First-principles data

crystal  space group  case  functional  remark  result  measured
orthorhombic-I ZrO$_2$  -  -  r²SCAN  without LO-TO splitting  top zone-centre optical mode 786 cm-1  ZrO2 (monoclinic, P21/c): highest zone-centre phonon = 753 cm⁻¹ (powder, Raman spectroscopy)
tetragonal PdNi$_2$Zn  P4/mmm  -  BLYP  -  mean atomic volume 13 A^3/atom  -
D022 TaAl$_3$  I4/mmm  -  HSE06  -  frequency of the lowest Γ-point optical mode (negative values denote imaginary frequencies) 165.2 cm-1  -
hexagonal GaBNAs  P$\bar{6}$m2  under 1 GPa pressure  PBE0  -  calculated direct gap E$_g$,dir 1.242 eV  -
monoclinic BaYBS$_4$  C2/m  -  GGA-PBEsol  without LO-TO splitting  top zone-centre optical mode 890 cm-1  -
rhombohedral Cd$_3$Al$_2$Se$_6$  R3  -  r²SCAN  -  ρ 4.707 g/cc; average nearest-neighbour interatomic distance 2.465 Å; cell length a 7.266 Å; cell length c 20.03 Å; Cd–neighbour distance averaged over the 4 closest atoms 2.645 Å  -
trigonal InGa$_2$AlSb$_4$  P3m1  -  r2SCAN+D3(BJ)  -  heat of formation -0.2 eV atom⁻¹  -
YFe2SiP  I4mm  -  GGA-PBEsol  -  average DOS within approximately ±0.2 eV of the Fermi level 0.548 states/eV per atom; G$_{VRH}$ 113.7 GPa; Hill Young's modulus E$_H$ 278.3 GPa; C$_{11}$ 322.5 GPa; C$_{12}$ 108.8 GPa; C$_{13}$ 100.8 GPa  -
orthorhombic K$_3$Na$_2$AgTe$_3$  Amm2  -  r²SCAN  -  hole effective mass (harmonic mean over directions) 0.573 m0  -
tetragonal TiW$_2$Ru$_5$Al$_2$  P4/mmm  -  GGA-PBEsol  -  heat of formation -0.4 eV atom⁻¹  -
tetragonal Rh$_2$PtIn  I4/mmm  -  SG4  -  heat of formation -0.2 eV atom⁻¹  -
orthorhombic WIn$_2$BiO$_8$  Cmmm  -  HSE06  -  calculated band gap 0.0 eV  -
tetragonal NdInOSe$_2$  P4/nmm  -  MACE-MPA-0 (machine-learned potential)  without LO-TO splitting  top zone-centre optical mode 469 cm-1  -
CsNa2LaBr6  R3  -  r²SCAN  -  frequency of the lowest Γ-point optical mode (negative values denote imaginary frequencies) 33.28 cm-1; average high-frequency dielectric constant 2.830; isotropically averaged refractive index n(λ → ∞) 1.682; refractive index difference n$_e$ − n$_o$ -0.009  -
orthorhombic Au$_2$CdHfSe$_2$Te$_2$  Fmm2  -  AM05  doubtful: it includes the strain energy of another functional's geometry  heat of formation -0.3 eV atom⁻¹  -
GeSiC2  R3m  +2.4% shear strain between [1-100] and [0001]  mBEEF  -  calculated band gap 0.5 eV  -
Ag2Ga3  P-3m1  -  HSE06  -  average DOS within approximately ±0.2 eV of the Fermi level 0.331 states/eV per atom  -
Sr2Ru4Si3Ge  Amm2  at 10 GPa  GGA-PBEsol  -  frequency of the lowest Γ-point optical mode (negative values denote imaginary frequencies) 125.7 cm-1  -
rhombohedral Cs$_2$MgC$_2$O$_6$  R$\bar{3}$m  -  TPSS  doubtful: it includes the strain energy of another functional's geometry  heat of formation -1.8 eV atom⁻¹  -
MgLuAlO4  Imma  -  GGA-PBEsol  doubtful  hole effective mass (harmonic mean over directions) 1.773 m0  -
cubic MgTiCu$_2$  Fm$\bar{3}$m  -  r²SCAN  -  heat of formation -0.1 eV atom⁻¹  -
tetragonal AgIn$_2$PSe$_2$  I$\bar{4}$m2  -  HSE06  -  calculated direct gap E$_g$,dir 0.885 eV  -
cubic SrPt$_4$In  F$\bar{4}$3m  -  rev-vdW-DF2  -  heat of formation -0.6 eV atom⁻¹  -
rhombohedral Na$_2$ScO$_6$I  R$\bar{3}$  -  MACE-MPA-0 (machine-learned potential)  -  incompressibility 100 GPa  -
rhombohedral CsK$_2$Cu$_3$As$_2$  R$\bar{3}$m  -  EV93  -  calculated direct gap E$_g$,dir 1.246 eV  -
monoclinic B$_3$PAsSb  Cm  uniaxially strained by +0.8% along [100]  GGA-PBEsol  without LO-TO splitting  top zone-centre optical mode 753 cm-1  -
rhombohedral Ga$_5$P$_3$Sb$_2$  R3m  uniaxially strained by -0.8% along [11$\bar{2}$0]  SevenNet-0 (machine-learned potential)  without LO-TO splitting  top zone-centre optical mode 340 cm-1  -
trigonal In$_3$GaSb$_2$  P$\bar{3}$m1  -  SevenNet-l3i5 (machine-learned potential)  -  mean atomic volume 27 A^3/atom  -
rhombohedral Cs$_3$Li$_3$As$_2$  R$\bar{3}$m  -  LDA  -  heat of formation -0.5 eV atom⁻¹  -
orthorhombic Sc$_2$InN$_3$  Immm  under biaxial strain of +1.6% in the (010) plane  HSEsol  -  calculated band gap 2.1 eV  -
1T-TaSe$_2$  -  uniaxial strain ∥ [11$\bar{2}$0]: +1.6%, transverse dimensions constant  rVV10  -  frequency of the lowest Γ-point optical mode (negative values denote imaginary frequencies) 133.9 cm-1  -
cubic Cu$_3$SbS$_4$  P$\bar{4}$3m  -  WC  -  mean atomic volume 19 A^3/atom  Cu3SbS4 (I-42m): volume = 19.55 Å³/atom (diffraction)